{"formula": "β-GaS", "sg": "P63/mmc", "case": "+0.75% uniaxial strain along [11-20]", "measured": "unstrained GaS (P63/mmc): smallest direct gap = 2.79 eV (powder, diffuse reflectance)", "xc": "r²SCAN+D3(BJ)", "calculated lowest direct bandgap [eV]": 2.147}
{"formula": "CaFe2Si2", "sg": "I4/mmm", "case": "at 2 GPa", "xc": "MACE-MPA-0 (machine-learned potential)", "atomic volume [Å3/atom]": 15.1}
{"formula": "PtZn2Ge", "sg": "P6_3/mmc", "xc": "r2SCAN", "atomic volume [Å3/atom]": 15.9}
{"formula": "C10H6Se2", "sg": "P-1", "case": "at 0.5 GPa", "xc": "LDA", "electron effective mass [m₀]": 1.39}
{"formula": "Fe3Ag5CoNi", "sg": "Pm", "xc": "PBEsol", "heat of formation [eV per atom]": 0.39}
{"formula": "antiperovskite La3InN", "xc": "AM05", "electronic DOS in a window of about ±0.2 eV centered on the Fermi energy [states/eV per atom]": 0.519}
{"formula": "CsRbCdFeH6", "sg": "P3m1", "xc": "r2SCAN", "atomic volume [Å3/atom]": 16.3}
{"formula": "NiAuSn", "sg": "F-43m", "xc": "RPA@r²SCAN", "heat of formation [eV per atom]": 0.09}
{"formula": "CSe2 (carbon diselenide)", "sg": "P4_2/mnm", "case": "at 0.5 GPa, started as P41212", "xc": "GW (G₀W₀@PBE)", "calculated bandgap [eV]": 4.05}
{"formula": "Sc2AuIn3", "sg": "P3m1", "xc": "r2SCAN", "electronic DOS in a window of about ±0.2 eV centered on the Fermi energy [states/eV per atom]": 0.216}
{"formula": "Ti5Se4", "sg": "I4/m", "xc": "r2SCAN", "heat of formation [eV per atom]": -1.19}
{"formula": "Cu2CdSiS2Se2", "sg": "C2", "xc": "PBEsol+D3(BJ)", "calculated bandgap [eV]": 0.55}
{"formula": "C4H5BrClN3", "sg": "P-1", "case": "+4.5% biaxial strain in the (001) plane, other dimensions held", "xc": "HISS", "electron effective mass [m₀]": 3.57}
{"formula": "Cs2CuRhF6", "sg": "Fm-3m", "xc": "HSE06", "atomic volume [Å3/atom]": 16.3}
{"formula": "Zr4PtGa", "sg": "I422", "xc": "HSE06", "calculated bandgap [eV]": 0.00}
{"formula": "Mo6Al7", "sg": "R-3m", "case": "+1% uniaxial strain along [0001]", "xc": "EAM (force field)", "remark": "doubtful: it relaxed to a cell whose proportions differ from the given one's by over 8%", "atomic volume [Å3/atom]": 16.3}